Calculated properties

With DFT (r2SCAN), we obtain for GdInN₂ (R3̄m, No. 166) (under biaxial strain of +2% in the (0001) plane) a largest spin moment on one atom of 6.752 μB.
With PBE+D3(BJ), we obtain for Na2PbSiO4 (Pmmm) a volume of 12 Å³/atom.
With DFT (PBE), we obtain for MgZnO₂ (R3̄m, No. 166) (R3̄m configuration, 38% heteroatomic pairs) a density of 5.107 g/cm³, a mean distance to the nearest neighbour of 2.136 Å, a lattice constant a of 3.040 Å and a lattice constant c of 59.33 Å.
With HSE06@PBE, we obtain for willemite-II Si3N4 (I-43d) (+1.6% uniaxial strain along [001]) a calculated band gap of 5.5 eV. In the lab, unstrained Si3N4 (amorphous) shows a band gap of 5.0 eV (stoichiometric).
Calculations on TaNb₃N₄ (Pm, No. 6) (uniaxial [010] strain of +1%, laterally clamped) with DFT-LDA yield a calculated band gap of 0.0 eV.
Calculations on YWFe₆Co₅ (Imm2, No. 44) with DFT (PBE) yield a net magnetic moment of 1.4 μB/atom.
With PBE+U, we obtain for Mg2Mn3O8 (Pmn21) a largest spin moment on one atom of 3.120 μB.
Calculations on sodium chromite (NaCrO₂) (C2/m, No. 12) (ε_[001] = +3%, uniaxial) with DFT (PBE) yield a largest spin moment on one atom of 2.986 μB.
Calculations on KSrCO₃F (P6̄m2, No. 187) (ε_[0001] = +3%, uniaxial) with PBE+D3(BJ)-ATM yield a mean electron effective mass of 0.61 m_e.
Calculations on TiPt6Si6 (P6/mmm) (at 10 GPa) with DFT (PBEsol) yield a net magnetic moment of 0.0 μB/atom.
With PBE+D3(BJ), we obtain for AlGaAsP (Pmm2, No. 25) (under biaxial strain of +2.4% in the (010) plane) a mean electron effective mass of 0.19 m_e.
With DFT (PBE), we obtain for Ca₂HfRuO₆ (C2/m, No. 12) a volume of 12 Å³/atom.
Calculations on theta-alumina (C2/m, No. 12) (ε_[010] = +1.5%, uniaxial) with PBE0@PBE yield a calculated smallest direct gap of 7.167 eV. As measured, unstrained Al2O3 (hR10, R-3c) has a band gap of 8.7 eV (ceramic, >99% purity).
Calculations on a sheet of ZrSeTe (-1.5% biaxial strain in its plane) with DFT (r2SCAN) (remark: doubtful) yield a work function of 4.9 eV.
Calculations on Cd₂Mn₂O₇ (Fd3̄m, No. 227) with DFT (PBEsol) yield a density of 6.351 g/cm³, a mean distance to the nearest neighbour of 1.922 Å, a lattice constant a of 9.776 Å and a mean distance from the Mn site to its 6 nearest neighbours of 1.849 Å.
Calculations on WMoS₂Se₂ (Pm, No. 6) ((001) biaxial strain, ε_∥ = +3%, ε_⊥ = 0) with DFT (r2SCAN) yield a hole mass (harmonic mean over directions) of 0.705 m_e.
Calculations on CdHgAsI (R3m) (+2.25% biaxial strain in the (11-20) plane) with DFT (PBE) yield a lattice constant a of 4.651 Å, a lattice constant c of 23.76 Å, a density of 5.880 g/cm³, a mean distance to the nearest neighbour of 2.709 Å, a shortest distance from I to its first shell of neighbours of 3.057 Å and a strain normal to the (11-20) plane of -1.737 %.
Calculations on Sr₂SCl₂ (Ibam, No. 72) with DFT-LDA yield a calculated smallest direct gap of 2.843 eV.
With DFT (PBEsol), we obtain for PtCuAl₄ (P4/mmm, No. 123) (under 2.5 GPa) a volume of 16 Å³/atom.
Calculations on InGa₄As₅ (I4̄m2, No. 119) (under biaxial strain of -3% in the (110) plane) with SevenNet-l3i5 (machine-learned potential) yield a volume of 24 Å³/atom.
Calculations on HfVN₂ (P6̄m2, No. 187) with DFT (PBE) yield a density of states within about 0.2 eV of the Fermi level of 0.470 states/eV per atom and a mean Fermi velocity of 3.130 10⁵ m/s.
With HSE03, we obtain for AlGa2N3 (P3m1) a calculated smallest direct gap of 3.642 eV. When AlGa2N3 (alloy, P63mc) is measured, the band gap is 4.09 eV (film, photoluminescence peak).
Calculations on gallium nitride (GaN) (P6̄m2, No. 187) with rev-vdW-DF2 yield a calculated band gap of 1.3 eV. In experiments on GaN (phase not stated), the band gap is 3.4 eV (direct, approximate).
With DFT (PBE), we obtain for CaCdIn10 (P6/mmm) a formation energy of 0.0 eV/atom.